{"compound": "TiB", "space_group": "Pnma, #62", "method": "hybrid DFT (HSE06)", "formation energy [eV per atom]": -0.92, "observed": "formation enthalpy -160.25 kJ/mol (298 K)"}
{"compound": "RbFeMo₂O₈", "space_group": "P3̄m1, #164", "method": "revTPSS", "formation energy [eV per atom]": -1.81}
{"compound": "Ba3V4O13", "space_group": "C2/c", "method": "hybrid DFT (HSE06)", "formation energy [eV per atom]": -2.83}
{"compound": "Bi₂MnTe₄", "space_group": "R3̄m, #166", "method": "BEEF-vdW", "formation energy [eV per atom]": -0.23}
{"compound": "ErPt₂ Laves phase", "method": "vdW-DF3-opt2", "mean atomic volume [Å3/atom]": 18.3, "observed": "volume 18.11 Å³/atom (diffraction)"}
{"compound": "cementite (Fe3C)", "space_group": "Pnma", "method": "rev-vdW-DF2", "lattice constant a [Å]": 4.987, "b-axis length [Å]": 6.692, "lattice constant c [Å]": 4.442, "observed": "a = 5.084, b = 6.74, c = 4.514 Å (100 K, diffraction, on the paper's own axes)"}
{"compound": "YbCd6", "space_group": "I23", "method": "r2SCAN+D3", "mean atomic volume [Å3/atom]": 22.0, "observed": "volume 22.76 Å³/atom (diffraction)"}
{"compound": "Ba₃Sr₂Ti₅O₁₅", "space_group": "C2/m, #12", "method": "r2SCAN+D4", "lattice constant a [Å]": 16.756, "b-axis length [Å]": 5.590, "lattice constant c [Å]": 6.847, "unit cell parameter beta [°]": 105.80}
{"compound": "Tl₃AsSe₃", "space_group": "R3m, #160", "method": "SCAN", "formation energy [eV per atom]": -0.34}
{"compound": "antifluorite Na2Se", "space_group": "Fm-3m", "method": "revTPSS", "calculated energy gap [eV]": 2.25}
{"compound": "akimotoite (MgSiO₃)", "method": "MS2", "formation energy [eV per atom]": -2.80, "observed": "formation enthalpy -1509 kJ/mol (akimotoite, 298 K)"}
{"compound": "AlB2-type HfB2", "space_group": "P6/mmm", "method": "vdW-DF2", "lattice constant a [Å]": 3.161, "lattice constant c [Å]": 3.583, "observed": "a = 3.14, c = 3.48 Å (powder)"}
{"compound": "m-GaTe", "method": "HSE06+D3", "mean atomic volume [Å3/atom]": 28.5, "observed": "volume 29.94 Å³/atom (diffraction)"}
{"compound": "Ca2ZnSi2O7", "space_group": "P-421m", "method": "DFT-PBE", "calculated energy gap [eV]": 4.08}
{"compound": "chalcopyrite CdSnAs2", "space_group": "I-42d", "system": "on the r2SCAN+rVV10 structure", "method": "HISS", "calculated lowest direct bandgap [eV]": 0.57, "observed": "band gap 0.26 eV (chalcopyrite, 0 K)"}
{"compound": "Li2Pd3B", "space_group": "P4332", "method": "HSE06+D3", "mean atomic volume [Å3/atom]": 12.3, "observed": "volume 12.83 Å³/atom (diffraction)"}
{"compound": "cubic Laves phase GdAl₂", "method": "RPBE", "shear modulus (isotropic average) [GPa]": 57.8, "Young's modulus (isotropic average) [GPa]": 137, "aggregate Poisson's ratio": 0.182, "elastic stiffness coefficient c11 [GPa]": 154, "elastic stiffness coefficient c12 [GPa]": 30.3, "elastic stiffness coefficient c13 [GPa]": 30.3, "observed": "C11 169.3 GPa (4 K, measured elastic constants), C12 34.92 GPa (4 K, measured elastic constants)"}
{"compound": "calcite-type NiCO₃", "method": "r2SCAN+U", "formation energy [eV per atom]": -1.51, "observed": "formation enthalpy -689.1 kJ/mol (single crystal, 298 K)"}
{"compound": "Tb₃Fe₅O₁₂", "space_group": "Ia3̄d, #230", "method": "DFT-PBEsol", "formation energy [eV per atom]": -2.21}
{"compound": "KZn₄(BO₃)₃", "space_group": "P2/c, #13", "system": "with r2SCAN cell and atomic positions", "method": "hybrid DFT (HSE06)", "calculated lowest direct bandgap [eV]": 4.78}
{"compound": "Zn4Si2O7(OH)2·H2O", "space_group": "Imm2", "method": "BLYP", "formation energy [eV per atom]": -1.77, "observed": "formation enthalpy -3865 kJ/mol for Zn4Si2H4O10 (298.15 K, melt solution calorimetry)"}
{"compound": "CsBa2SnS4Cl", "space_group": "P21/c", "method": "rev-vdW-DF2", "calculated lowest direct bandgap [eV]": 2.50}
{"compound": "scheelite LiYF₄", "method": "rev-vdW-DF2", "bulk modulus B [GPa]": 83, "observed": "bulk modulus 81 GPa"}
{"compound": "chalcopyrite CuGaS₂", "method": "DFT (LDA)", "remark": "the highest of several in any direction", "long-wavelength LO phonon frequency ω_LO [cm⁻¹]": 390}